DFT results

Al3TiO6 (R3), +1.5% biaxial strain in the (0001) plane; DFT-LDA; electronic density of states near the Fermi level (within about 0.2 eV) 0.555 states/eV per atom; spin polarisation in the vicinity of the Fermi level 100 %; max. atomic spin moment m_s 1.005 μ_B
GaInSSe (R3m); DFT-LDA (remark: doubtful: it includes the strain energy of another functional's geometry); formation energy -0.58 eV atom⁻¹
Mg2SiO4 (Fd-3m); HSE06@PBE; calculated lowest direct bandgap 6.956 eV; vs lab value: Mg2SiO4 (forsterite, Pnma): band gap = 8.4 eV (single crystal)
ZrCu2P2 (P-3m1), +2.4% uniaxial strain along [0001], other dimensions held; DFT (PBEsol); electronic density of states near the Fermi level (within about 0.2 eV) 0.156 states/eV per atom; energy relative to the unstrained structure 5.875 meV/atom
WMoAs2I2 (P-6m2); rev-vdW-DF2; formation energy 0.24 eV atom⁻¹
Pd3FeB4 (Cm); DFT (PBEsol); volumetric mass density 8.689 g/cc; mean NN distance 1.938 Å; cell length a 6.807 Å; cell parameter along the b axis 6.329 Å; cell parameter along the c axis 3.904 Å; cell angle beta (conventional cell) 108.1 deg
CaIn2 (P63/mmc), -1.2% biaxial strain in the (0001) plane; MACE-MPA-0 (machine-learned potential); volume 26.8 Å³ per atom
Cd4SnSTe4 (R3m); DFT-LDA; formation energy -0.31 eV atom⁻¹
Ge2SnSiO8 (Pm), +1% biaxial strain in the (001) plane; DFT (PBE); calculated E_g 1.64 eV
NbTaLi2O6 (R3); DFT (PBEsol) (remark: doubtful); electron band mass 1.22 m_e
K2TaSbO6 (P4/mmm); DFT (PBE); volume 13.0 Å³ per atom
GeO2 (I41/amd); SevenNet-l3i5 (machine-learned potential); formation energy -1.54 eV atom⁻¹; vs lab value: GeO2 (phase not stated): formation enthalpy = -551 kJ/mol, or -1.9 eV/atom (298 K)
monoclinic InSe; r2SCAN+D3(BJ) (remark: without LO-TO splitting); highest optical phonon frequency at Γ 222 cm^-1; vs lab value: InSe (gamma (layered), R3m): highest zone-centre phonon = 227 cm⁻¹ (Raman)
ordered Ga0.5Al0.5N (P3m1); DFT (PBEsol); cell length a 3.147 Å; cell parameter along the c axis 15.28 Å; volumetric mass density 4.743 g/cc; mean NN distance 1.910 Å; minimum first-shell distance around N 1.898 Å; longest N bond length in the first coordination shell 1.962 Å
cubic ZrBaO3; DFT (PBEsol); relative permittivity ε_r (electronic contribution, averaged over directions) 4.944; direction-averaged n(0) 2.224; n_e − n_o 0.000; vs lab value: electronic permittivity = 4
ordered Ta0.5Nb0.5V2 (F-43m); DFT (PBEsol); formation energy -0.07 eV atom⁻¹
SnFe2PbO6 (P4/mmm); PET-OMat-S (machine-learned potential); softest optical mode frequency at q = 0 (negative if unstable) -188.6 cm^-1
ordered Ge0.5Si0.5O2 (C2221); HSE06@PBE; calculated E_g 5.94 eV
ordered Sn0.5Si0.5O2 (Cmmm), +1% biaxial strain in the (010) plane; DFT (PBEsol) (remark: without LO-TO splitting); highest optical phonon frequency at Γ 807 cm^-1
VCrSe2Te2 (P-6m2); rev-vdW-DF2; calculated E_g 0.00 eV
Mg3Pb5O8 (Imm2); SevenNet-0 (machine-learned potential) (remark: doubtful: it relaxed to a cell whose proportions differ from the given one's by over 8%); formation energy -1.56 eV atom⁻¹
ilmenite BiNaO3; LAK (remark: doubtful: it includes the strain energy of another functional's geometry); formation energy -1.32 eV atom⁻¹
Cr6PAs5 (R32); r2SCAN meta-GGA; calculated E_g 0.00 eV
MgS (P63mc), -1% uniaxial strain along [1-100]; DFT (PBE); volume 23.0 Å³ per atom; vs lab value: unstrained MgS (Fm-3m): volume = 17.61 Å³/atom (diffraction)